* CsAlSiS4 (space group I-4): DD-RSH-CAM with spin-orbit coupling calculated bandgap 6.1 eV
* Al$_{2}$B$_{2}$P$_{2}$O$_{11}$ (space group Imm2): DD-r2SCANH calculated bandgap 11.2 eV
* Ga$_{2}$MgTe$_{4}$ (space group I-4): an optimally tuned hybrid with spin-orbit coupling calculated bandgap 2.2 eV
* GeF$_{2}$ (space group I-4): HSE06 calculated bandgap 4.4 eV
* CsYTe2 (space group P63/mmc): DD-r2SCANH with spin-orbit coupling calculated bandgap 2.2 eV
* CaSrBrClF$_{2}$ (space group P4mm): HSE06 calculated bandgap 6.7 eV
* NbVF6 (space group Fm-3m): r2SCAN+U calculated bandgap 0.6 eV
* Li2CoBr2Cl2 (space group Cmmm): HSE06 calculated bandgap 3.7 eV
* IrMgSr$_{2}$O$_{6}$ (space group I4/m): HSE06 calculated bandgap 1.6 eV
* OsLa$_{2}$Ca$_{7}$ (space group R-3m): r2SCAN calculated bandgap 0.0 eV
* HfCs$_{2}$F$_{6}$ (space group Fm-3m): HSE06 calculated bandgap 9.2 eV
* KCs$_{2}$P (space group F-43m): r2SCAN calculated bandgap 1.5 eV
* Al$_{2}$Fe$_{3}$Ag$_{5}$S$_{10}$ (space group Pm): r2SCAN calculated bandgap 0.9 eV
* Au$_{2}$CuCsS$_{2}$ (space group C2/m): HSE06 calculated bandgap 2.1 eV
* cadmium sulphate (space group Cmcm): r2SCANh calculated bandgap 4.8 eV
* chalcopyrite CuAlS2 (space group I-42d): an optimally tuned hybrid with spin-orbit coupling calculated bandgap 3.5 eV; vs measured: band gap 3.49 eV (chalcopyrite, 300 K, direct, electroreflectance)
* Nb$_{7}$O$_{12}$ (space group R-3): r2SCAN calculated bandgap 0.0 eV
* FeTiSb (space group P4/nmm): HSE06 calculated bandgap 0.0 eV
* tetragonal NaBH$_{4}$ (space group P4$_{2}$/nmc): PBE calculated bandgap 6.3 eV
* Ba$_{2}$AsP$_{5}$ (space group P1): r2SCAN+rVV10 calculated bandgap 0.7 eV
* CuSc2TiO6 (space group P21/c): r2SCAN+U calculated bandgap 1.2 eV
* Li$_{2}$Si$_{2}$O$_{5}$ (space group Ccc2): GW (G0W0 from r2SCAN) calculated bandgap 9.0 eV
* HgMgRb$_{4}$Te$_{4}$ (space group I222): PBE calculated bandgap 1.7 eV
* CsMnWBr6 (space group F-43m): r2SCAN+rVV10 calculated bandgap 1.1 eV
* YLiS$_{2}$ (space group R-3m): r2SCANh calculated bandgap 3.0 eV
* NaNbO2 (space group P63/mmc): HSE06 calculated bandgap 2.3 eV
* half-Heusler SnPtTi: HSE06 calculated bandgap 1.3 eV
* B$_{3}$As (space group R3): r2SCAN calculated bandgap 1.9 eV
* HfPt$_{2}$O$_{6}$ (space group P-31m): DD-r2SCANH with spin-orbit coupling calculated bandgap 3.2 eV
* Cs$_{8}$S$_{3}$ (space group Pm-3m): PBE calculated bandgap 0.0 eV
* Ba2NdNbO6 (space group C2/m): HSE06 (remark: 4f levels left out) calculated bandgap 4.6 eV; vs measured: Ba2NdNbO6 (C2/m): band gap 3.9 eV (nanostructure, UV-visible absorption)
* BeLiAsO$_{3}$ (space group P2$_{1}$): HSE06 calculated bandgap 5.7 eV